First-principles data

rhombohedral SbY₃O₆ [R3, no. 146] by SevenNet-l3i5+D3(BJ) (machine-learned potential) => lowest optical-branch frequency at the BZ center (negative for an imaginary mode) 95.84 cm^-1
orthorhombic BaCsI₃ [Pnma, no. 62], -1.5% uniaxial strain along [001] by MACE-MPA-0+D3(BJ) (machine-learned potential) => volume 47.9 Å³ per atom
tetragonal VTiHf₂O₈ [P4̄2m, no. 111] by DFT (PBEsol) => largest on-site spin moment 0.748 Bohr magnetons
cubic VH₂ [Fm3̄m, no. 225], on the lattice of TiH2 by DFT (PBEsol) => lowest optical-branch frequency at the BZ center (negative for an imaginary mode) 983.5 cm^-1
CrCoCl4 [Cmmm], at 2 GPa by DFT (PBEsol) => near-Fermi-level density of states (DOS, window half-width ≈ 0.2 eV) 0.583 states/eV per atom, DOS spin polarization near EF 100 %, largest on-site spin moment 3.034 Bohr magnetons
Sr3Hf2SnO9 [P-3m1] by MACE-MPA-0 (machine-learned potential) => lowest optical-branch frequency at the BZ center (negative for an imaginary mode) -107.0 cm^-1
trigonal Ga₂InYO₆ [P3̄m1, no. 164] by DFT (PBEsol) => bulk modulus 180 GPa
NiCu [I41/amd] by DFT (PBE) => volume 11.3 Å³ per atom
LiFeN [P63mc], -0.75% uniaxial strain along [0001] by MACE-MPA-0 (machine-learned potential) (remark: doubtful: it relaxed to a cell whose proportions differ from the given one's by over 8%) => volume 10.3 Å³ per atom
wurtzite CdSe, -0.8% biaxial strain in the (0001) plane by PW91 => volume 29.0 Å³ per atom [experiment: unstrained CdSe (P63mc): volume 28.05 Å³/atom (diffraction)]
hexagonal InAl₃N₄ [P6₃mc, no. 186] by HSE06@PBE => computed minimum direct energy gap 3.905 eV
hexagonal GaSe [P6₃/mmc, no. 194], started as wurtzite by DFT-LDA => formation enthalpy -0.33 eV atom⁻¹ [experiment: GaSe (phase not stated): formation enthalpy -35 kcal/mol (298 K, combustion calorimetry)]
zinc-blende GaAs [F-43m], -2.4% biaxial strain in the (001) plane by PBE+D2 => lowest optical-branch frequency at the BZ center (negative for an imaginary mode) 278.4 cm^-1
tetragonal NbTi₃HfN₅ [I4mm, no. 107] by DFT (PBEsol) => formation enthalpy -1.80 eV atom⁻¹
CaCu5-type Co₅Y, -2.25% uniaxial strain along [0001] by DFT (PBEsol) => cell length a 4.869 Å, unit cell dimension c 3.807 Å, crystal density 8.151 g/cm³, average nearest-neighbour interatomic distance 2.440 Å, minimum first-shell distance around Y 2.811 Å, maximum distance from Y to its first-shell neighbors 3.090 Å [experiment: unstrained Co5Y (P6/mmm): a = 4.935, c = 3.964 Å, density 7.69 g/cm³ (approximate)]
orthorhombic AlYO₃ [Imma, no. 74] by DFT (PBE) (remark: without LO-TO splitting) => highest-frequency Γ mode without LO–TO splitting 734 cm^-1
WMoO6 [Pmm2] by DFT (PBE) (remark: doubtful: the gap is so narrow that the bands may be inverted) => directionally averaged hole effective mass (harmonic mean) 1.677 m_0
cubic CoFe₇ [Im3̄m, no. 229] by SevenNet-l3i5 (machine-learned potential) => volume 11.7 Å³ per atom
tetragonal NiMgH₂ [P4/mmm, no. 123], +3% biaxial strain in the (001) plane, other dimensions held by DFT (PBE) => near-Fermi-level density of states (DOS, window half-width ≈ 0.2 eV) 0.186 states/eV per atom, mean magnitude of the group velocity on the Fermi surface 7.445 10⁵ m/s, mean in-plane stress σ∥ (positive = tensile) 7.484 GPa
MoSe2, sheet, +1.5% biaxial strain in its plane by hybrid DFT (HSE06) => computed electronic band gap 1.72 eV
cubic Ni₂SiO₄ [Fd3̄m, no. 227], +2.4% biaxial strain in the (111) plane by rigid-ion Morse (force field) => total energy per atom referenced to zero strain 12.65 meV atom⁻¹, mean in-plane stress σ∥ (positive = tensile) 8.538 GPa
TiPdGe [P-62m], -1% uniaxial strain along [11-20] by vdW-DF-cx => near-Fermi-level density of states (DOS, window half-width ≈ 0.2 eV) 0.486 states/eV per atom
rhombohedral MgGaAlO₄ [R3m, no. 160], at 6 GPa by DFT (PBEsol) => volume 10.0 Å³ per atom
IrCo2NiSi8 [C2/m] by MACE-MPA-0 (machine-learned potential) => bulk modulus 178 GPa